Formula	Symmetry	System	measured	Theory	Volume per atom [Å^3/atom]
FeTi0.267Si0.733	Pm-3m	random solid solution	-	r2SCAN meta-GGA	10.8
CuMo0.625W0.375O4	P-1	random solid solution	-	r2SCAN meta-GGA	11.1
NaV3(PO4)3	Ima2	-	NaV3(PO4)3 (Imma): volume = 11.77 Å³/atom (diffraction)	r2SCAN meta-GGA	11.8
BaTe3	P-421m	-	-	r2SCAN+rVV10	35.0
Sc2S3	Fddd	-	-	r2SCAN meta-GGA	21.4
TlPbI2Cl	Cmcm	-	-	r2SCAN+rVV10	37.0
Tl2SrTiS4	Pmn2_1	-	-	r2SCAN+rVV10	29.2
SbSeI	P21/m	-	SbSeI (Pnma): volume = 31.15 Å³/atom (diffraction)	r2SCAN+rVV10	34.5
Zn0.625Ni0.375TiO3	R-3	random solid solution	-	r2SCAN+U	10.2
TiMn2P12	C2/c	-	-	r2SCAN meta-GGA	14.9
GaSb0.756P0.244	F-43m	random alloy	-	r2SCAN+rVV10	26.1
V1.25W3.75Si3	I4/mcm	random solid solution	-	r2SCAN meta-GGA	13.9
BaSrIrGe	R3m	-	-	r2SCAN+rVV10	34.5
Sr2Ti2O5	P4/mmm	-	-	r2SCAN meta-GGA	13.0
Pb4BiO4(PO4)	P-1	-	volume = 16.56 Å³/atom (diffraction)	r2SCAN+rVV10	16.6
Ti2.5Sc2.5Ge3	P63/mcm	random alloy	-	r2SCAN meta-GGA	17.9